Simulation summary

| Compound | Symmetry | Functional | Remark | Formation energy [eV atom⁻¹] | experimental value |
|---|---|---|---|---|---|
| Ga2IrHf5 | I4/mmm | HSE06 hybrid DFT | - | -0.4 | - |
| rock-salt NbC | Fm-3m | DFT (PBEsol) | - | -0.6 | formation enthalpy -141 kJ/mol |
| HfRhP | Pnma | optB86b-vdW | doubtful: it includes the strain energy of another functional's geometry | -1.3 | - |
| MoPdO4 | P2/c | r2SCAN meta-GGA | - | -1.5 | - |
| Ag6InSb | I4/mmm | HSE06 hybrid DFT | - | 0.0 | - |
| Y4GaAlN6 | C2/m | MS2 | doubtful: it includes the strain energy of another functional's geometry | -1.3 | - |
| ScRe5 | C2/m | MACE-MPA-0 (machine-learned potential) | - | 0.1 | - |
| MgMn2Ti | P4/mmm | MACE-MPA-0 (machine-learned potential) | - | 0.1 | - |
| ordered Sr3As1.5P0.5 | Cm | HSE06 hybrid DFT | doubtful: it includes the strain energy of another functional's geometry | -1.2 | - |
| Ni6PdSi4 | P3m1 | r2SCAN meta-GGA | - | -0.4 | - |
| HgPb3Se4 | P4/mmm | r²SCAN+rVV10 | doubtful: it includes the strain energy of another functional's geometry | -0.5 | - |
| MgLiBN2 | I-4m2 | HSE06 hybrid DFT | - | -1.0 | - |